DFT results

| crystal | space group | case | functional | remark | result | experiment |
|---|---|---|---|---|---|---|
| SrCo2ZrO6 | P4/mmm | - | DFT (PBE) | doubtful | D(E) averaged from about 0.2 eV below to about 0.2 eV above EF 0.361 states/eV per atom | - |
| Cu2InAlTe4 | I-4 | -2.4% uniaxial strain along [110] | DFT (LDA) | - | calculated smallest direct gap 0.352 eV | - |
| rock-salt CsCl | Fm-3m | at 4 GPa | DFT (PBE) | without LO-TO splitting | top zone-centre optical mode 140 cm-1 | CsCl (Pm-3m): highest zone-centre phonon = 101 cm⁻¹ (film, far-infrared transmission) |
| In2GaAl3P6 | P-4m2 | - | DFT (r2SCAN) | doubtful | electron effective mass 0.32 m_e | - |